Simulation summary

| Formula | Space group | Case | Method | Remark | Result | measured |
|---|---|---|---|---|---|---|
| orthorhombic RbHS | Cmcm | - | DFT-r2SCAN | - | longest distance from S to its first shell of neighbours 1.347 Å | - |
| tetragonal Al₄P₃As | P4̄m2 | +2% (001) biaxial strain, out-of-plane dimension fixed | DFT-r2SCAN | - | energy relative to the unstrained cell 9.952 meV/atom; mean in-plane stress, positive in tension 3.645 GPa | - |
| cubic GaAl₆BN₈ | F4̄3m | at 6 GPa | PET-MAD-S 1.6 (machine-learned potential) | - | volume 9.7 Å³/atom | - |
| wurtzite GaAs | P63mc | +1.5% biaxial strain in the (11-20) plane | r2SCAN+D3(BJ)-ATM | - | energy relative to the unstrained cell 5.135 meV/atom; mean in-plane stress, positive in tension 2.399 GPa | - |
| rhombohedral BaTiO₃ | R3̄ | - | DFT-PBEsol | without LO-TO splitting | highest zone-center phonon 680 cm-1 | BaTiO3 (tetragonal perovskite, P4mm): highest zone-centre phonon = 520 cm⁻¹ (powder, 300 K, Raman spectroscopy) |
| cubic V₃W₅ | Im3̄m | - | PET-OMAD-S (machine-learned potential) | without LO-TO splitting | highest zone-center phonon 294 cm-1 | - |
| Re2SSeTe2 | R3m | - | HISS | - | largest spin moment on one atom 1.053 μB | - |
| Cu2ZnSnS4 | P-42m | -3.6% biaxial strain in the (001) plane | r2SCAN+D3(BJ) | - | calculated smallest direct gap 0.371 eV | - |
| orthorhombic Y₄GaAs₅ | Imm2 | - | AM05 | - | electron effective mass 0.35 m_e | - |
| NiAs-type TiAs | P6₃/mmc | sheared by +1.5% between the [112̄0] and [11̄00] axes | DFT-PBEsol | - | resistivity at 300 K 37.7 μΩ cm | - |
| SnGeS4 | I-4 | +4.5% biaxial strain in the (100) plane, other dimensions held | DFT-r2SCAN | - | energy relative to the unstrained cell 16.52 meV/atom; mean in-plane stress, positive in tension 2.020 GPa | - |
| HfZrTiSeS5 | Cm | - | r2SCAN+D3(BJ) | - | hole mass (harmonic mean over directions) 0.314 m_e; highest zone-centre vibration of the computed cell 350.0 cm⁻¹ | - |
| monoclinic Li₄AgAu₃O₄ | C2/m | - | DFT-r2SCAN | - | bulk modulus 74 GPa | - |
| InGaBSb3 | Imm2 | - | DFT (LDA) | - | formation energy 0.23 eV/atom | - |
| orthorhombic LuAl₂N₃ | Imm2 | - | DFT-HSE06 | without LO-TO splitting | highest zone-center phonon 709 cm-1 | - |
| Ca3WO6 | C2/m | - | DFT-r2SCAN | - | volume 13.1 Å³/atom | Ca3WO6 (P21/c): volume = 12.91 Å³/atom (diffraction) |